First-principles data

MgHgZn2Se4 (No. 121), Cu replacing Zn, 1 in 8; B3LYP (remark: doubtful); total spin moment per cell: 0.999 μB; maximum local spin moment: 0.250 μB
HfNi2Si2 (No. 129), Zr replacing Hf, 1 in 8; PET-OMat-S (machine-learned potential); substitution energy E_sub: -0.30 eV
MgYPd4Sn2 (No. 166); MACE-MPA-0 (machine-learned potential); shear modulus (VRH average): 28.68 GPa; modulus of elasticity (Hill average): 78.49 GPa; elastic stiffness coefficient c11: 163.5 GPa; elastic stiffness coefficient c12: 78.33 GPa; elastic stiffness coefficient c13: 76.50 GPa; elastic stiffness coefficient c33: 117.2 GPa
Bi3SbS6, (110)-oriented film, about 8 Å thick (on the ordered crystal's own axes), with O for the outermost S; HSEsol; computed min. direct gap: 1.706 eV
Cs2PtP2 (No. 15); PBE0; computed width of the largest electronic gap close to EF: 2.127 eV; computed HOMO-LUMO gap: 2.127 eV
Ti2TaRu6Al3 (No. 164), (10-10) surface, 11.1 Å film; vdW-DF2; density of electronic states g(E) within roughly 0.2 eV on either side of the Fermi level: 0.455 states/eV per atom
AuCrTe2 (No. 166), (10-10) surface, 6.8 Å film; r2SCAN; surface energy σ: 0.53 J/m^2
TaWSi (No. 62), Nb replacing Ta, 1 in 8; MACE-MPA-0 (machine-learned potential); substitution energy E_sub: -0.13 eV
La2Sn2O7 (Fd-3m), Ta substituting for La, 1 in 8; r2SCAN (remark: doubtful: the moment doesn't fit the electron count, so bands are partly filled on this k-mesh); computed width of the largest electronic gap close to EF: 3.316 eV; computed HOMO-LUMO gap: 0.000 eV; vs measured: undoped La2Sn2O7 (pyrochlore, Fd-3m): band gap 4.5 eV
SnS2 (No. 36); HSE06+D3(BJ); computed VBM–CBM gap: 2.17 eV; vs measured: SnS2 (P-3m1): band gap 2.2 eV (n-type)
MnS5F (No. 1); rVV10; softest optical mode frequency at q = 0 (negative if unstable): 44.77 cm⁻¹
Y2CoZn (No. 123), (110) surface, 4.8 Å film; HSEsol (remark: doubtful); density of electronic states g(E) within roughly 0.2 eV on either side of the Fermi level: 0.594 states/eV per atom
TaFeB (P-62m); PBEsol; density of electronic states g(E) within roughly 0.2 eV on either side of the Fermi level: 0.617 states/eV per atom
ZrAg2 (No. 139), (100) surface, 3.5 Å film; PET-OMAD-S (machine-learned potential); surface energy σ: 1.72 J/m^2
Rb4Au2O (No. 12), (010) surface, 8.7 Å film; vdW-DF-cx; computed VBM–CBM gap: 1.14 eV
Na2SO3 (No. 147), neutral S monovacancy, 36-atom cell; r2SCAN; avg. 1NN radial relaxation around the defect (+ outward, − inward): -0.150 Å; displacement d_max of the most displaced host atom: 0.285 Å
Ta2Ni3 (No. 129), (110) surface, 6.6 Å film; optPBE-vdW; computed VBM–CBM gap: 0.00 eV
SrNb5O8 (No. 83), neutral O monovacancy (site 2 of 2), 28-atom cell; r2SCAN; avg. 1NN radial relaxation around the defect (+ outward, − inward): -0.005 Å; displacement d_max of the most displaced host atom: 0.088 Å
Ni4CuAl3 (No. 123), neutral Ni-on-Cu antisite defect, 32-atom cell; r2SCAN; avg. 1NN radial relaxation around the defect (+ outward, − inward): -0.009 Å; displacement d_max of the most displaced host atom: 0.019 Å
MnSn2 (No. 140); r2SCAN; density of electronic states g(E) within roughly 0.4 eV on either side of the Fermi level: 0.587 states/eV per atom; spin polarization ratio near the Fermi energy: -36.07 %; maximum local spin moment: 3.772 μB; vs measured: ordered moment 2.33 μB (for Mn, neutron diffraction)
B2 FeSi; r2SCAN; density of electronic states g(E) within roughly 0.4 eV on either side of the Fermi level: 0.505 states/eV per atom; shear modulus (VRH average): 130.5 GPa; modulus of elasticity (Hill average): 336.8 GPa; elastic stiffness coefficient c11: 510.8 GPa; elastic stiffness coefficient c12: 146.8 GPa; elastic stiffness coefficient c44: 104.2 GPa; vs measured: FeSi (P213): shear modulus 116.5 GPa (ultrasonic interferometry with synchrotron X-rays), Young's modulus 310 GPa
TlSe-type InGaSe2 (I4/mcm), (100) surface, 8.1 Å film; HSE06; computed VBM–CBM gap: 0.00 eV
HfGe (Fm-3m); AM05; volume per atom: 19.3 Å^3/atom
eta2-AlCu, neutral Cu monovacancy (site 2 of 3), 30-atom cell; r2SCAN; avg. 1NN radial relaxation around the defect (+ outward, − inward): -0.041 Å; displacement d_max of the most displaced host atom: 0.238 Å
Mg6PSe5 (R3m), far pair; r2SCAN; computed width of the largest electronic gap close to EF: 2.688 eV; computed HOMO-LUMO gap: 0.000 eV
Cu2HgSnTe4 (I-42m), Ni substituting for Sn, 1 in 4; HSE06 (remark: doubtful: it includes the strain energy of another functional's geometry); substitution energy E_sub: 1.18 eV
Ca2NbN3 (C2/c); HSE06; lattice constant a: 10.34 Å; unit-cell parameter b: 6.727 Å; lattice parameter c: 5.928 Å; ρ: 3.887 g/cm³; avg. NN distance rNN: 2.092 Å; lattice parameter β (conventional cell): 116.9 degrees
BaSr3Au4Sn2 (No. 5); SCAN+rVV10 (remark: doubtful: it includes the strain energy of another functional's geometry); formation energy: -0.88 eV per atom
Ru2B3 (No. 194), S replacing B (6-fold site), 1 in 24; HISS; density of electronic states g(E) within roughly 0.4 eV on either side of the Fermi level: 0.122 states/eV per atom
NaAg2Cl3 (I4/mmm), (100) surface, 5.8 Å film; HISS; computed min. direct gap: 3.632 eV
C14 Laves phase Na2Ba (P63/mmc); vdW-DF3-opt1; density of electronic states g(E) within roughly 0.4 eV on either side of the Fermi level: 0.858 states/eV per atom
half-Heusler TiIrAs; r2SCAN; B0: 186 GPa